{"formula": "wurtzite ZnTe", "case": "Ta_Zn, substitution level 1/18", "xc": "DSH", "remark": "doubtful", "calculated maximum bandgap in the neighbourhood of the Fermi energy [eV]": 0.889, "experimental value": "ZnTe (P63mc): band gap = 2.3 eV (nanostructure, micro-photoluminescence of single nanowires at room temperature)"}